First-principles data

With SCC-DFTB (tight binding), we obtain for BC8 Si ((110)-plane biaxial strain: +0.5%) a frequency of the lowest Γ-point optical mode (negative values denote imaginary frequencies) of 171.0 cm-1. With SCAN0, we obtain for HgZn$_5$S$_4$Te$_2$ (R3, rhombohedral) a calculated lowest direct bandgap of 2.325 eV. With MS1, we obtain for Sr$_2$AgAuPd$_2$Si$_4$ (C222, orthorhombic) an electronic density of states near the Fermi level (within about 0.2 eV) of 0.409 states/eV per atom. With DFT-PBEsol, we obtain for Sc$_2$Zr$_2$FeRuCo$_2$ (I4mm, tetragonal) an electronic density of states near the Fermi level (within about 0.2 eV) of 0.417 states/eV per atom. With TASK, we obtain for CdInAsS (R3m, rhombohedral) a CBM effective mass of 0.10 m_e. Calculations on ordered In$_{0.25}$Al$_{0.75}$Sb (P$\bar{4}$3m, cubic) (under an applied pressure of 1 GPa) with PET-OMat-S (machine-learned potential) yield an isotropic average of the lattice thermal conductivity tensor at 300 K of 15.30 W/m·K and a κ$_l$,avg (300 K, no isotope scattering) of 15.43 W/m·K. With DFT-PBEsol, we obtain for FeCo (Amm2, orthorhombic) (remark: doubtful) a calculated band-gap energy of 0.0 eV. Measurements on FeCo (phase not stated) find a band gap of 0 eV (metallic, no gap). With r2SCAN+SOC, we obtain for TiNbAu (P4/nmm) (at 8 GPa) a volume of 16 A^3/atom. With r2SCAN+SOC, we obtain for Si2CGe (P-4m2) (remark: doubtful: it includes the strain energy of another functional's geometry) a heat of formation of 0.2 eV/atom. Calculations on NbCu2 (I4/mmm) with DFT-PBEsol yield an electronic density of states near the Fermi level (within about 0.2 eV) of 0.760 states/eV per atom, a G$_H$ of 61.80 GPa, an aggregate Young's modulus Y (VRH) of 165.8 GPa, a C11 of 235.5 GPa, a C12 of 133.1 GPa and a C13 of 152.3 GPa. With DFT-r2SCAN, we obtain for Sc2InN3 (Pmmm) (remark: without LO-TO splitting) a highest-frequency Γ mode without LO–TO splitting of 629 cm-1. With DFT-r2SCAN, we obtain for YCuOSe (P4/nmm, tetragonal) (under an applied pressure of 10 GPa) a unit-cell parameter a of 3.789 Å, a c-axis length of 8.320 Å, a mass density of 6.881 g/cm3, a mean NN distance of 2.321 Å, a minimum first-shell distance around O of 2.201 Å and a longest O–X distance (X = first-shell neighbor) of 2.201 Å. When YCuOSe (tetragonal layered LaCuOS-type, P4/nmm) at ambient pressure is measured, a = 3.879, c = 8.731 Å (powder XRD). With DFT-PBEsol, we obtain for BaNiO3 (P63mc) (+1.5% uniaxial strain along [11-20]) (remark: doubtful) a mean electronic dielectric constant ε$_∞$ of 6.291 and a long-wavelength refractive index n$_∞$ averaged over polarisation directions of 2.508. Calculations on WTi$_2$S$_2$Se$_4$ (Cm, monoclinic) with DFT-r2SCAN yield an electronic density of states near the Fermi level (within about 0.2 eV) of 0.358 states/eV per atom. Calculations on Ba$_2$Br$_5$ (Ibam, orthorhombic) ((001)-plane biaxial strain: -1.5%) with DFT-r2SCAN (remark: doubtful) yield an electronic density of states near the Fermi level (within about 0.4 eV) of 0.231 states/eV per atom. Calculations on Hf$_2$WNi (P4/mmm, tetragonal) with DFT-r2SCAN yield an electronic density of states near the Fermi level (within about 0.2 eV) of 0.796 states/eV per atom and an average electron speed at the Fermi level of 4.256 10⁵ m/s. With MACE-MPA-0 (machine-learned potential), we obtain for CsNbTeO$_6$ (P312, trigonal) a volume of 19 A^3/atom. Calculations on TiCo$_2$Pt (P4/mmm, tetragonal) ((001)-plane biaxial strain: -2.25%) with EAM (force field) (remark: doubtful: it relaxed to a cell whose proportions differ from the given one's by over 8%) yield a frequency of the lowest Γ-point optical mode (negative values denote imaginary frequencies) of 136.9 cm-1. Calculations on Li2MgZn (Fm-3m) with DFT-PBEsol yield a room-temperature resistivity of 10 μΩ·cm. With DD-RSH-CAM, we obtain for CsKNa$_2$Se$_2$ (P4mm, tetragonal) a calculated band-gap energy of 3.7 eV. Calculations on CdPbGeO$_4$ (Pmc2$_1$, orthorhombic) with mBEEF (remark: doubtful: the cell isn't fully relaxed) yield a volume of 14 A^3/atom. With PET-MAD-S 1.6+D3(BJ) (machine-learned potential), we obtain for RbZn$_2$AlS$_4$ (I$\bar{4}$2m, tetragonal) a volume of 22 A^3/atom. Calculations on K$_2$AuBr$_2$Cl$_2$ (Cmmm, orthorhombic) with r2SCAN+SOC (remark: doubtful: a missing or small moment may come from starting with too little spin, or none) yield an electronic density of states near the Fermi level (within about 0.4 eV) of 0.330 states/eV per atom. With evGW0@PBEsol, we obtain for AlGeO$_3$ (P$\bar{3}$1m, trigonal) (under an applied pressure of 10 GPa) a calculated band-gap energy of 7.0 eV. Calculations on YIrP (P$\bar{6}$2m, hexagonal) with vdW-DF-cx yield a calculated band-gap energy of 0.0 eV. Calculations on HfTiSi (I4/mmm, tetragonal) with DFT-PBEsol (remark: doubtful) yield a polarization-averaged intraband plasma energy of 4.168 eV and an ω$_p$ ∥ c of 4.123 eV. Calculations on WRh$_3$ (P6$_3$/mmc, hexagonal) with PET-OMat-S (machine-learned potential) yield a volume of 14 A^3/atom. Experimentally, it has a volume of 14.00 Å³/atom (diffraction). Calculations on Ag$_2$CuSn (Imm2, orthorhombic) with DFT-PBEsol yield an electronic density of states near the Fermi level (within about 0.2 eV) of 0.261 states/eV per atom, an average electron speed at the Fermi level of 9.150 10⁵ m/s, a G$_H$ of 24.87 GPa, an aggregate Young's modulus Y (VRH) of 69.25 GPa, a polarization-averaged intraband plasma energy of 6.635 eV and an unscreened plasma energy in the basal plane of 7.104 eV. Calculations on LuS4V (C2/c) (in the unit cell of LuNbS4) with PBEsol+DMFT yield a maximum long-time d-shell magnetic moment in the paramagnetic phase of 0.070 μB and an instantaneous d-shell moment (maximum over sites) of 1.733 μB. Calculations on MgPd2Al (Fm-3m) with PET-OMAD-S (machine-learned potential) yield a volume of 15 A^3/atom. Calculations on MgPb$_2$S$_3$ (Immm, orthorhombic) with DFT-PBEsol yield a heat of formation of -0.8 eV/atom. With DFT-PBEsol, we obtain for Nb2Au (P-1) an electronic density of states near the Fermi level (within about 0.4 eV) of 0.900 states/eV per atom and a highest Gamma-point phonon wavenumber of the calculated cell of 225.4 cm-1.